SrMgPd2Hg (I-4m2)
functional: GGA-PBEsol
formation enthalpy: -0.53 eV/atom

Nb2V2C3 (C2/m)
functional: MACE-MPA-0 (machine-learned potential)
cell volume per atom: 11.4 Å^3/atom

Cs4IrS4 (C2/m), +1.5% axial strain in the [100] direction
functional: r2SCAN+D3(BJ)
remark: not the ground state
net magnetic moment μ: 0.33 μB per atom

CuAu2In2 (P-3m1)
functional: r²SCAN
average DOS within approximately ±0.2 eV of the Fermi level: 0.220 states/eV per atom

CsSbSeTe (R3m)
functional: r²SCAN
CBM effective mass: 0.17 m0

YRu2Cd3 (P6/mmm), at 10 GPa
functional: r²SCAN
theoretical band gap Eg: 0.00 eV

Mg2Cd2ZnSe5 (P1), on the lattice of Mg2Cd2ZnS5
functional: GGA-PBEsol
remark: doubtful
hole eff. mass (directional harmonic avg.): 0.357 m0

In2STe2 (C2/m)
functional: r2SCAN+D3(BJ)
a: 15.44 Å
cell length b: 4.321 Å
lattice constant c: 11.91 Å
crystal density: 4.920 g/cc
mean nearest-neighbour distance: 2.574 Å
conventional unit cell angle β: 118.6 deg

Cu4Ag3Sn3 (P3m1), under biaxial strain of -3% in the (0001) plane
functional: r²SCAN
average DOS within approximately ±0.2 eV of the Fermi level: 0.344 states/eV per atom
strain energy Es: 11.57 meV atom⁻¹
half-trace of the in-plane stress tensor (compression negative): -3.223 GPa

CsTlIn2ICl3 (Pm)
functional: GGA-PBEsol
cell volume per atom: 36.2 Å^3/atom

Ru6In5Sn (Cmmm)
functional: GGA-PBEsol
cell volume per atom: 16.2 Å^3/atom

Zn5Te2SSe2 (P1), ordered P1 structure with 50% unlike-atom pairs
functional: Stillinger-Weber (force field)
total energy minus that of the P1 configuration in which 67% of pairs are unlike: 1.602 meV atom⁻¹

YTaN2O (Ima2)
functional: HSE
theoretical band gap Eg: 1.92 eV
experiment: YTaN2O (alloy, Pnma): band gap 2.1 eV (diffuse reflectance)

Hf2ZrPd4Ge2Si2 (Immm)
functional: r²SCAN
cell volume per atom: 16.3 Å^3/atom

BaLuP2O8 (P-3m1), -1% biaxial strain in the (0001) plane
functional: HSE
cell volume per atom: 15.7 Å^3/atom

Tl2MnSiSe4 (I-42m)
functional: PBEsol+DMFT
largest paramagnetic-state d-shell local moment at long times: 4.808 μ_B
largest instantaneous d-electron local moment: 4.829 μ_B

MgPb4SSe4 (I4/m)
functional: LDA (VWN)
hole eff. mass (directional harmonic avg.): 0.201 m0

Rh2CoGe (I4/mmm)
functional: SevenNet-l3i5 (machine-learned potential)
shear modulus (VRH average): 53.01 GPa
E_VRH: 147.2 GPa
elastic stiffness c11: 270.1 GPa
elastic stiffness c12: 171.2 GPa
elastic stiffness c13: 211.1 GPa
elastic stiffness c33: 254.2 GPa

RuCuC5N6O (I4mm)
functional: PET-OMat-S (machine-learned potential)
lowest zone-center optical phonon frequency (negative if imaginary): 38.17 cm^-1

K2AgF3 (P-3m1)
functional: PET-MAD-S 1.6+D3(BJ) (machine-learned potential)
shear modulus (VRH average): 11.54 GPa
E_VRH: 32.01 GPa
elastic stiffness c11: 64.93 GPa
elastic stiffness c12: 38.99 GPa
elastic stiffness c13: 40.56 GPa
elastic stiffness c33: 56.35 GPa

HfTiVTa2C5 (Pm), under biaxial strain of +2.4% in the (001) plane
functional: MACE-MPA-0 (machine-learned potential)
cell volume per atom: 11.2 Å^3/atom

In3PAs2 (P4/mmm), lattice parameters set to In3PSb2 values
functional: GGA-PBEsol
average DOS within approximately ±0.2 eV of the Fermi level: 0.648 states/eV per atom

Ga3AlP2As2 (Fmm2), under biaxial strain of +1% in the (100) plane
functional: HSE
theoretical min. direct gap: 2.054 eV
strain energy Es: 2.132 meV atom⁻¹
half-trace of the in-plane stress tensor (compression negative): 1.752 GPa

Sc2Al6AsP3 (Amm2)
functional: PET-OMAD-S (machine-learned potential)
remark: doubtful: it relaxed to a cell whose proportions differ from the given one's by over 8%
lowest zone-center optical phonon frequency (negative if imaginary): 48.69 cm^-1